Crystal; Space group; System; Functional; Intraband plasma frequency [eV]; experiment
LiCu2GaS4; No. 82; -; r2SCAN, from the optical spectrum; 2.83; -
AlHf4S8; No. 216; -; r2SCAN+rVV10, from the optical spectrum; 2.30; -
Sr3NdGe4O12; P4/mmm; -; r2SCAN+rVV10, from the optical spectrum; 3.34; -
Cu5CoGa2S8; No. 119; wavelength: 555, thickness: 200; r2SCAN, from the optical spectrum; 2.07; -
Au10Ga2Al33N35; No. 156; wavelength: 555, thickness: 200; PBEsol, from the optical spectrum; 2.52; -
TiVSi4; No. 22; -; r2SCAN, from the optical spectrum; 3.92; -
SiC3; No. 58; -; r2SCAN+rVV10, from the optical spectrum; 3.96; -
Pd2PtAl6; No. 164; -; r2SCAN, from the optical spectrum; 7.76; -
K3Ba2Bi5O15; No. 166; -; r2SCAN+rVV10, from the optical spectrum; 3.64; -
Y4Sn2Se5; Immm; wavelength: 555, thickness: 200; r2SCAN, from the optical spectrum; 2.51; -
Cu3Ge15O26; No. 8; -; r2SCAN, from the optical spectrum; 2.05; -
iridium ditelluride (IrTe2); No. 12; -; r2SCAN, from the optical spectrum; 2.12; IrTe2 (P-3m1): plasma energy = 4.84 eV (roughly, in the basal plane, at 300 K, by optical reflectance, on a single crystal)
MnHf2S4; No. 227; -; r2SCAN, from the optical spectrum; 3.13; -
ordered In0.75Ga0.25Bi; No. 215; -; r2SCAN, from the optical spectrum; 3.41; -
Rb3Cu5Se5; No. 44; -; r2SCAN+rVV10, from the optical spectrum; 1.86; -
Li7MgCu4Ge3Si; No. 215; -; r2SCAN+rVV10, from the optical spectrum; 6.06; -
BaHg; Pm-3m; -; r2SCAN+rVV10, from the optical spectrum; 5.13; -
Ag3Br; No. 51; -; r2SCAN, from the optical spectrum; 3.52; -
Ca3YO4; No. 139; wavelength: 633, thickness: 10; PBEsol, from the optical spectrum; 4.18; -
Tl3TaS2; P-6m2; -; r2SCAN+rVV10, from the optical spectrum; 5.22; -
LiSc3O3N; No. 221; wavelength: 633, thickness: 10; PBEsol, from the optical spectrum; 4.49; -
Na8CaPd; Cmcm; -; r2SCAN, from the optical spectrum; 4.47; -
In2SnTa2O6; No. 63; -; r2SCAN+rVV10, from the optical spectrum; 4.69; -
La4Al3; No. 191; -; r2SCAN, from the optical spectrum; 3.20; -